Calculated properties

[GGA-PBEsol] (11-20) ilmenite-type ZnGeO3 surface, 7.5 Å film: calculated minimum direct band gap = 1.983 eV
[GGA-PBE] rhombohedral Al4C3 (R-3m), (10-11) surface, 5.8 Å film: calculated minimum direct band gap = 1.692 eV
[r2SCAN+rVV10] Bi2Se3 (Pnma), (100) surface, 11.7 Å film: calculated minimum direct band gap = 1.315 eV [experimental value: bulk Bi2Se3 (trigonal layered, R-3m): band gap = 0.2 eV (optical measurement)]
[GLLB-SC] SnGeSb4Te8 (C2/m): calculated minimum direct band gap = 0.348 eV
[PBE+D3] Hg2GeO4 (Fddd): calculated minimum direct band gap = 0.907 eV
[GGA-PBE] (11-20) MgHgSeTe surface (R3m), 8.9 Å film: calculated minimum direct band gap = 1.477 eV
[HSE06@PBE] CdBiO2Cl (P21/m): calculated minimum direct band gap = 4.174 eV
[HSEsol] brookite TiO2: calculated minimum direct band gap = 3.749 eV [experimental value: band gap = 3.2 eV (brookite)]
[LDA (VWN)] SnGeSe2 (Pmc21), sheet, 3 layers: calculated minimum direct band gap = 0.624 eV
[PBE+rVV10L] (100) alpha-PbO2-type SnO2 surface, 7.2 Å film: calculated minimum direct band gap = 1.266 eV [experimental value: SnO2 (Pbcn): band gap = 3.79 eV (film, (100) face, optical transmittance)]
[GGA-PBEsol] (0001) corundum-type In2O3 surface (R-3c), 4.9 Å film: calculated minimum direct band gap = 1.119 eV [experimental value: bulk In2O3 (cubic, Ia-3): band gap = 2.8 eV (direct)]
[GGA-PBE] CsGeBr2Cl (Cm), (010) surface, 8.0 Å film: calculated minimum direct band gap = 3.024 eV
[HSE06 hybrid DFT] CuI (P3m1), 2D slab, 2 layers: calculated minimum direct band gap = 3.168 eV [experimental value: bulk CuI (F-43m): band gap = 2.95 eV]
[HSE06@PBE] (010) In2GaAlN4 surface (Cm), 8.4 Å film: calculated minimum direct band gap = 1.819 eV
[PBE0@PBE] SnPb3O4 (I4mm), 2D slab, 3 layers: calculated minimum direct band gap = 2.383 eV
[PBE+D3(BJ)] Sr2SeS (P4/mmm), (110) surface, 15.5 Å film: calculated minimum direct band gap = 2.375 eV